Simulation summary

WMo3Se8 [P-6m2], (0001) plane strained biaxially by -3% by M06-SX -> theoretical electronic band gap 1.58 eV
VMnAl2 [P4/mmm] by PBEsol+SOC -> theoretical electronic band gap 0.00 eV
RbRuS2 [C2/c], pressure: 1.5 GPa by HSE06 -> theoretical electronic band gap 0.00 eV
Ba2Pt6Si [C2/m], with the lattice vectors of Ca2Pt6Si by HISS -> theoretical electronic band gap 0.00 eV
SrPdFeP2 [F222] by PBEsol -> theoretical electronic band gap 0.00 eV
WNi2Si3 [Pmc2_1], (100) plane strained biaxially by +1.5% by optB88-vdW -> theoretical electronic band gap 0.00 eV
Mo3Se4Te2 [P3m1] by vdW-DF3-opt2 -> theoretical electronic band gap 0.54 eV
Ba4Mg4AlGa3 [I4mm], -1.5% uniaxial strain parallel to [110] by HSE06 -> theoretical electronic band gap 0.00 eV
Ba2IrO4 [I4/mmm] by HSE06 -> theoretical electronic band gap 0.00 eV [experiment: Ba2IrO4 (I4/mmm): band gap = 0.11 eV (film, 295 K, optical absorption edge)]
CuZr2Sb3 [P-4m2], (001) plane strained biaxially by +1% by LDA -> theoretical electronic band gap 0.00 eV
LiMgLa2Ru2Si4 [C222] by r2SCAN+rVV10 -> theoretical electronic band gap 0.00 eV
CuGaSiSe4 [Aem2] by B1WC -> theoretical electronic band gap 1.40 eV